Simulation summary

Ir3Ni (R-3m) was studied in PBEsol, where its density of electronic states g(E) within roughly 0.2 eV on either side of the Fermi level equals 1.256 states/eV per atom, its mean Fermi speed equals 4.081 10⁵ m/s, its spin polarization ratio near the Fermi energy equals -4.35 % and its largest atomic spin magnetic moment equals 0.100 Bohr magnetons.

Within r²SCAN, TaSi2C3 (P3m1) (+1% strain applied along the [0001] axis) is found to have a density of electronic states g(E) within roughly 0.2 eV on either side of the Fermi level of 0.357 states/eV per atom, a strain energy of 1.541 meV atom⁻¹ and a σ_uniaxial (tensile > 0) of 4.128 GPa.

HfAuPtZn (F-43m) was studied in SOGGA11, where its density of electronic states g(E) within roughly 0.2 eV on either side of the Fermi level equals 0.461 states/eV per atom, its mean Fermi speed equals 7.314 10⁵ m/s, its Drude ħω_p (rms average over x, y and z) equals 6.279 eV and its (ρλ)_avg over directions equals 9.699 10⁻¹⁶ Ω m².

ordered Zr0.5Ti0.5N (Pmmn) was studied in rSCAN, where its density of electronic states g(E) within roughly 0.2 eV on either side of the Fermi level equals 0.381 states/eV per atom.

Within SCAN, L21 MnCo2Si (+4.5% (110) biaxial strain) is found to have a density of electronic states g(E) within roughly 0.2 eV on either side of the Fermi level of 0.315 states/eV per atom, a mean Fermi speed of 5.302 10⁵ m/s, a spin polarization ratio near the Fermi energy of 85.21 % and a largest atomic spin magnetic moment of 3.235 Bohr magnetons. In experiments on unstrained MnCo2Si (L21, Fm-3m), the ordered moment is 3.6 μB (for Mn).

NiGe (P4/nmm) (-3% (110) biaxial strain) was studied in MS2, where its density of electronic states g(E) within roughly 0.2 eV on either side of the Fermi level equals 0.293 states/eV per atom and its mean Fermi speed equals 5.935 10⁵ m/s.

Within LAK, Ca2AuCu (Amm2) is found to have a density of electronic states g(E) within roughly 0.2 eV on either side of the Fermi level of 0.519 states/eV per atom and a mean Fermi speed of 5.449 10⁵ m/s.

Within PBEsol, Na2Fe2OS2 (I4/mmm) is found to have a density of electronic states g(E) within roughly 0.2 eV on either side of the Fermi level of 0.674 states/eV per atom, a spin polarization ratio near the Fermi energy of -40.43 %, an arithmetic mean of the Voigt and Reuss shear moduli of 31.47 GPa, a VRH Young's modulus of 76.88 GPa, a single-crystal elastic constant C11 of 116.0 GPa and a single-crystal elastic constant C12 of 16.44 GPa.

Mg2PtAl (P63/mmc) was studied in PBEsol, where its density of electronic states g(E) within roughly 0.2 eV on either side of the Fermi level equals 0.292 states/eV per atom, its arithmetic mean of the Voigt and Reuss shear moduli equals 54.34 GPa, its VRH Young's modulus equals 137.1 GPa, its single-crystal elastic constant C11 equals 190.4 GPa, its single-crystal elastic constant C12 equals 84.40 GPa and its single-crystal elastic constant C13 equals 48.73 GPa.

Sr2PtZn (P4/mmm) was studied in r²SCAN, where its density of electronic states g(E) within roughly 0.2 eV on either side of the Fermi level equals 0.533 states/eV per atom, its Drude ħω_p (rms average over x, y and z) equals 5.018 eV, its unscreened plasma energy in the basal plane equals 4.867 eV, its ħω_p,c equals 5.308 eV, its (ρλ)_avg over directions equals 14.79 10⁻¹⁶ Ω m² and its basal-plane ρλ equals 15.18 10⁻¹⁶ Ω m².

Within r²SCAN, full-Heusler Co2FeAl (-3% (001) biaxial strain) is found to have a density of electronic states g(E) within roughly 0.2 eV on either side of the Fermi level of 0.261 states/eV per atom, a mean Fermi speed of 6.227 10⁵ m/s, a spin polarization ratio near the Fermi energy of 42.44 %, a largest atomic spin magnetic moment of 2.922 Bohr magnetons, a strain energy of 19.25 meV atom⁻¹ and an avg. in-plane stress (+ = tension) of -9.219 GPa. In the lab, CoFe0.5Al0.5 (Pm-3m) shows an ordered moment of 2.68 μB (film, 10 nm, for Fe, 300 K, XMCD sum rules).

NbC (Cmcm) was studied in r²SCAN, where its density of electronic states g(E) within roughly 0.2 eV on either side of the Fermi level equals 0.346 states/eV per atom and its mean Fermi speed equals 5.756 10⁵ m/s.

Within r²SCAN, Cd4Cu (I4/mmm) (lattice parameters set to Au4Cu values) is found to have a density of electronic states g(E) within roughly 0.2 eV on either side of the Fermi level of 0.289 states/eV per atom.

Within LDA, LaTi2Ge4 (I4/mmm) is found to have a density of electronic states g(E) within roughly 0.2 eV on either side of the Fermi level of 0.460 states/eV per atom.

Within HSE06, TaRh (P4/mmm) is found to have a density of electronic states g(E) within roughly 0.2 eV on either side of the Fermi level of 0.641 states/eV per atom and a mean Fermi speed of 7.131 10⁵ m/s.

Within PBEsol, TaFeNiAl (F-43m) (on the lattice of TaFeIrAl) is found to have a density of electronic states g(E) within roughly 0.2 eV on either side of the Fermi level of 0.771 states/eV per atom, a mean Fermi speed of 2.351 10⁵ m/s, a spin polarization ratio near the Fermi energy of 6.51 % and a largest atomic spin magnetic moment of 1.129 Bohr magnetons.

CrB-type NbB (Cmcm) was studied in SCAN+rVV10, where its density of electronic states g(E) within roughly 0.2 eV on either side of the Fermi level equals 0.222 states/eV per atom and its mean Fermi speed equals 6.242 10⁵ m/s.

Within r²SCAN, W2MoSi (P42/mmc) is found to have a density of electronic states g(E) within roughly 0.2 eV on either side of the Fermi level of 0.430 states/eV per atom.

TiRhCu2 (I4/mmm) was studied in r2SCAN+rVV10, where its density of electronic states g(E) within roughly 0.2 eV on either side of the Fermi level equals 0.395 states/eV per atom and its mean Fermi speed equals 4.084 10⁵ m/s.

Zr3CuZn2 (P4mm) was studied in PBEsol, where its density of electronic states g(E) within roughly 0.2 eV on either side of the Fermi level equals 0.875 states/eV per atom, its Drude ħω_p (rms average over x, y and z) equals 3.658 eV, its unscreened plasma energy in the basal plane equals 3.722 eV, its ħω_p,c equals 3.526 eV, its (ρλ)_avg over directions equals 15.12 10⁻¹⁶ Ω m² and its basal-plane ρλ equals 13.48 10⁻¹⁶ Ω m².

Within LDA, CrFeIr2 (I-4m2) is found to have a density of electronic states g(E) within roughly 0.2 eV on either side of the Fermi level of 1.187 states/eV per atom, a mean Fermi speed of 3.526 10⁵ m/s and a largest atomic spin magnetic moment of 0.000 Bohr magnetons.

Within r²SCAN, In2Ga3N3Bi2 (R3m) is found to have a density of electronic states g(E) within roughly 0.2 eV on either side of the Fermi level of 0.270 states/eV per atom.

ordered Sr0.5Ca0.5Cd (Amm2) (lattice parameters set to SrCaAg2 values) was studied in vdW-DF-cx, where its density of electronic states g(E) within roughly 0.2 eV on either side of the Fermi level equals 0.865 states/eV per atom and its mean Fermi speed equals 4.075 10⁵ m/s.

V3Ag4 (P6/mmm) (lattice parameters set to V3Pd4 values) was studied in HSE06, where its density of electronic states g(E) within roughly 0.2 eV on either side of the Fermi level equals 0.512 states/eV per atom.

Within HSE12s, LaNiO3 (Imma) (shear strain of +0.75% between the [010] and [001] directions) (remark: doubtful: the cell may not be fully relaxed) is found to have a density of electronic states g(E) within roughly 0.2 eV on either side of the Fermi level of 0.112 states/eV per atom, a strain energy of 0.196 meV atom⁻¹ and a shearing stress (τ) of 0.796 GPa.

Within SG4, TaNbPd (P4/nmm) is found to have a density of electronic states g(E) within roughly 0.2 eV on either side of the Fermi level of 0.768 states/eV per atom.

Within LDA, L12 PtAu3 (Pm-3m) is found to have a density of electronic states g(E) within roughly 0.2 eV on either side of the Fermi level of 0.480 states/eV per atom and a mean Fermi speed of 6.861 10⁵ m/s.

SrCaPt2Mg (Imm2) was studied in PBEsol, where its density of electronic states g(E) within roughly 0.2 eV on either side of the Fermi level equals 0.418 states/eV per atom, its arithmetic mean of the Voigt and Reuss shear moduli equals 32.23 GPa, its VRH Young's modulus equals 83.87 GPa, its polycrystalline Poisson's ratio ν (Hill average) equals 0.301, its longitudinal wave velocity of the polycrystalline aggregate equals 3.784 km/s and its transverse elastic wave velocity in the polycrystal equals 2.019 km/s.

Within HSE06, Hf2PdAg (P4/mmm) (remark: doubtful) is found to have a density of electronic states g(E) within roughly 0.2 eV on either side of the Fermi level of 0.832 states/eV per atom and a mean Fermi speed of 4.146 10⁵ m/s.

Within HSE06, Zr2RuIn (P4/mmm) (under 16 GPa pressure) is found to have a density of electronic states g(E) within roughly 0.2 eV on either side of the Fermi level of 0.534 states/eV per atom and a mean Fermi speed of 3.796 10⁵ m/s.

TaPt2S3Se3 (P3m1) was studied in HSE06+D3(BJ), where its density of electronic states g(E) within roughly 0.2 eV on either side of the Fermi level equals 0.202 states/eV per atom, its arithmetic mean of the Voigt and Reuss shear moduli equals 39.36 GPa, its VRH Young's modulus equals 96.70 GPa, its single-crystal elastic constant C11 equals 188.3 GPa, its single-crystal elastic constant C12 equals 58.71 GPa and its single-crystal elastic constant C13 equals 33.03 GPa.

InGeTe2 (R-3m) (+3% biaxial strain in the (0001) plane, other dimensions held) was studied in r²SCAN, where its density of electronic states g(E) within roughly 0.2 eV on either side of the Fermi level equals 0.439 states/eV per atom, its mean Fermi speed equals 7.171 10⁵ m/s, its Drude ħω_p (rms average over x, y and z) equals 4.920 eV, its unscreened plasma energy in the basal plane equals 4.804 eV, its ħω_p,c equals 5.142 eV and its (ρλ)_avg over directions equals 16.54 10⁻¹⁶ Ω m².